DFT results

InAlO3 in R3c
functional: PBE
bulk modulus B0: 167 GPa

indium(III) phosphate in Cmmm
functional: MACE-MPA-0 (machine-learned potential)
bulk modulus B0: 193 GPa
experiment: InPO4 (Cmcm): bulk modulus 97 GPa (powder, synchrotron XRD in a diamond anvil cell)

MnTiAsBi in P3m1
functional: MACE-MPA-0 (machine-learned potential)
bulk modulus B0: 68 GPa

La2ScNb in Pmm2
functional: PET-OMat-S (machine-learned potential)
bulk modulus B0: 46 GPa